{"compound": "Zr2CaBaO6", "space_group": "P4/mmm", "method": "SevenNet-l3i5 (machine-learned potential)", "mean atomic volume [Å³ per atom]": 14.9}
{"compound": "SnPbCs2Cl6", "space_group": "P4/mmm", "method": "PBE", "mean atomic volume [Å³ per atom]": 36.8}
{"compound": "IrPt5Ge2Si", "space_group": "Pm", "method": "MACE-MPA-0 (machine-learned potential)", "lowest optical phonon frequency at Γ (imaginary shown as negative) [cm⁻¹]": 25.36}
{"compound": "AlH3", "space_group": "R-3c", "system": "at 4.5 GPa", "method": "GW (G0W0 from PBE)", "calculated bandgap [eV]": 4.82, "measured": "AlH3 (R-3c) at ambient pressure: optical gap = 3.72 eV (powder, UV-vis diffuse reflectance absorption edge)"}
{"compound": "tantalum diselenide", "system": "sheet", "method": "LDA", "lowest optical phonon frequency at Γ (imaginary shown as negative) [cm⁻¹]": 155.3}
{"compound": "ScSbSeTe2", "system": "sheet, in-plane εxx = εyy = +2.4%", "method": "PBEsol", "mean nearest-neighbor separation [Å]": 2.885, "thickness d from the bottommost to the topmost atom [Å]": 6.653, "d_min(Se–first shell) [Å]": 2.874, "longest Se–neighbour distance in the first coordination sphere [Å]": 3.039}
{"compound": "Sn2Cd3Pt3", "space_group": "Pmm2", "system": "(001) in-plane biaxial strain of +3%, no out-of-plane cell relaxation", "method": "PBE", "remark": "doubtful", "density of states within about 0.2 eV of the Fermi energy [states/eV per atom]": 0.386}
{"compound": "Zr3HfO8", "space_group": "P-42m", "method": "PBE", "calculated bandgap [eV]": 4.13}